Q: What does PBE0@PBE give for berlinite (AlPO4) (space group P3121) (+3% uniaxial strain along [11-20], other dimensions held)?
A: The theoretical minimum direct band gap is 8.377 eV.

Task: estimate the HSE06@PBE result for ZnMgAs2O7 (space group No. 5).
Answer: theoretical minimum direct band gap 4.685 eV

Task: estimate the WC result for a sheet of SnSe2.
Answer: theoretical minimum direct band gap 1.138 eV

Task: estimate the PBEsol+D3(BJ) result for ordered In0.5Ga0.5P (space group No. 156) (+2% axial strain along [0001] at fixed cross-section).
Answer: theoretical minimum direct band gap 0.622 eV
Measurements on unstrained In0.5Ga0.5P (alloy, F-43m) find a band gap of 1.98 eV.

Task: estimate the PBE result for cubic perovskite AlLaO3 ((001)-plane biaxial strain: +1.6%, cell clamped out of plane).
Answer: theoretical minimum direct band gap 3.481 eV
Experimentally, unstrained AlLaO3 (perovskite, R-3c) has a band gap of 5.6 eV.

Q: What does PBE give for Sc2GeSiO7 (space group No. 8) (+0.8% isotropic strain within the (010) plane)?
A: The theoretical minimum direct band gap is 4.510 eV.

Task: estimate the PBE result for B2NP (space group No. 160) (-1% isotropic strain within the (0001) plane) (remark: doubtful: the gap is so narrow that the bands may be crossed or inverted).
Answer: theoretical minimum direct band gap 1.361 eV

Q: What does GW (G0W0 from PBE) give for ordered Ba0.5Sr0.5TiO3 (space group No. 38)?
A: The theoretical minimum direct band gap is 3.535 eV.
In the lab, Ba0.5Sr0.5TiO3 (alloy, Pm-3m) shows a smallest direct gap of 3.96 eV (film, optical transmittance).

Q: What does HSE06 give for AlGa2As3 (space group No. 156) (+2% axial strain along [11-20] at fixed cross-section)?
A: The theoretical minimum direct band gap is 1.379 eV.

Q: What does PBE+D3(BJ) give for P2TeO8 (space group No. 58) (initial space group P21/c) (remark: doubtful: the gap is so narrow that the bands may be crossed or inverted)?
A: The theoretical minimum direct band gap is 0.091 eV.

Q: What does PBE give for SnTiSr2O6 (space group No. 87) (under 2.5 GPa)?
A: The theoretical minimum direct band gap is 3.200 eV.

Task: estimate the HSE06@PBE result for a two-dimensional crystal of ordered AlSe0.5S0.5 (-1% in-plane biaxial strain).
Answer: theoretical minimum direct band gap 3.494 eV

Task: estimate the HSE03 result for Sn4PbS3Te2 (space group R3m).
Answer: theoretical minimum direct band gap 0.263 eV

Q: What does HSE06@PBE give for ordered Ge1.5Si1.5N4 (space group No. 6)?
A: The theoretical minimum direct band gap is 4.891 eV.

Task: estimate the PBE result for TlSr2AsI2 (space group No. 187) (+2.25% isotropic strain within the (0001) plane).
Answer: theoretical minimum direct band gap 0.725 eV

Task: estimate the HSE06@PBE result for WMoS2Te2 (space group Cm) (-0.75% biaxial strain in the (100) plane).
Answer: theoretical minimum direct band gap 1.539 eV